Calculated properties

According to DFT-r2SCAN, Cs2CoCl6 in Fm-3m (remark: doubtful: the cells may be in different spin or electronic states, so their differences needn't come from the stated change) has a theoretical bandgap of 0.0 eV. At the DFT-HSE06 level, AlBN2 in R3m, No. 160 (under uniaxial strain of +0.75% in the [0001] direction) shows a theoretical bandgap of 4.1 eV. At the DFT (LDA) level, MnGa4 in Im-3m, No. 229 ((001) biaxial strain, ε = +1%) shows a theoretical bandgap of 0.0 eV. Experiment gives unstrained MnGa4 (Im-3m) a band gap of 0 eV (a metal, no gap). At the DFT-r2SCAN level, LaIrAs in I4_1md, No. 109 ((100) biaxial strain, ε = +1%) shows a theoretical bandgap of 0.0 eV. Experiment gives unstrained LaIrAs (I41md) a band gap of 0 eV (a metal, no gap). According to LAK, Be2HF3 in C2, No. 5 has a theoretical bandgap of 7.6 eV. At the DFT-PBEsol level, Si2C3 in I-4m2, No. 119 shows a theoretical bandgap of 1.0 eV. According to DD-r2SCANH, MgBe2Zn2Te5 in R3m, No. 160 has a theoretical bandgap of 3.1 eV. According to LC-ωPBE, Al6P3AsSb2 in P3m1, No. 156 (under uniaxial strain of -0.5% in the [0001] direction) has a theoretical bandgap of 5.2 eV.